Simulation summary

formula	space group	system	method	remark	largest atomic spin magnetic moment [μB]	total energy per atom referenced to zero strain [meV/atom]	average in-plane normal stress (+ tensile, − compressive) [GPa]	experiment
manganese oxide (MnO)	I4̄m2, #119	+1.5% isotropic strain within the (001) plane	LDA	-	3.336	2.127	2.058	unstrained MnO (Fm-3m): ordered moment 4.79 μB (for Mn)
double perovskite La₂LiO₆Ru	-	-0.75% isotropic strain within the (100) plane	PBE	not the ground state	1.905	0.979	-1.389	unstrained La2LiO6Ru (P21/c): ordered moment 2.2 μB (powder, for Ru, neutron diffraction)